HSE06@PBE gives CaP2Zn2(10-11) surface (space group P-3m1) (12.3 Å thin film) an ionization energy of 5.31 eV. As measured, CaP2Zn2 (P-3m1) has an ionisation energy of 5 eV (powder, photoelectron yield spectroscopy).

rSCAN gives a neutral Se-on-Sn antisite (next to 5 S and 1 Se) in a sheet of S4Se2Sn3 (supercell size: 27 atoms) an ionization energy of 6.56 eV.

HSE predicts that the (001) surface of Li3Ba2NbN4 (space group C2/c) (9.6 Å film) has an ionization energy of 3.46 eV.

GGA-PBEsol predicts that CdSTe2Zn2(11-20) surface (space group P3m1) (8.5 Å thin film) has an ionization energy of 5.43 eV.

GGA-PBEsol gives BiCs2I6In(10-10) surface (space group R-3) (7.7 Å thin film) an ionization energy of 5.41 eV.

HSE gives the (100) surface of CdHg2Te3 (space group I-4m2) (9.2 Å film) an ionization energy of 5.50 eV.

r²SCAN+SOC predicts that a sheet of ZrSnS4 (space group Pmn21) (2 layers) has an ionization energy of 6.86 eV.

BLYP+D3(BJ) predicts that CdF6MgRb2(110) surface (space group Fm-3m) (6.0 Å thin film) has an ionization energy of 6.39 eV.